Calculated properties

| crystal | symmetry | observed | method | remark | theoretical band gap E_g [eV] |
|---|---|---|---|---|---|
| Tb2TeS2 | Pnma | - | HSE06 | 4f levels left out | 0.7 |
| CdP2 | P63/mmc | CdP2 (P43212): band gap = 2.02 eV (single crystal, 293 K) | HSE06 | - | 0.0 |
| tetragonal ordered Zr0.25Ti0.75Al | P4/mmm, No. 123 | - | r2SCAN | - | 0.0 |
| monoclinic In2Ti6O | C2/m, No. 12 | - | r2SCAN | - | 0.0 |
| rhombohedral Sc6Se5 | R3m, No. 160 | - | r2SCAN | - | 0.0 |
| rhombohedral Sc4Ba3O9 | R-3m, No. 166 | - | PBE0 | - | 5.7 |
| Au2GaBS4 | I-4 | - | HSE06 | - | 1.6 |
| MnFeCl4 | R-3m | - | r2SCAN+U+rVV10 | - | 2.6 |
| cubic cobalt triantimonide | Im-3, No. 204 | band gap = 0.04 eV (skutterudite, single crystal, Shubnikov-de Haas) | r2SCAN+rVV10 | - | 0.5 |
| trigonal Be2TlRb3F8 | P-3m1, No. 164 | - | r2SCAN0 | - | 7.2 |
| LiCuIn2Te4 | I-4 | - | HSE06 | - | 1.6 |
| triclinic Nb4SrO10 | P1, No. 1 | - | HSE06 | - | 1.0 |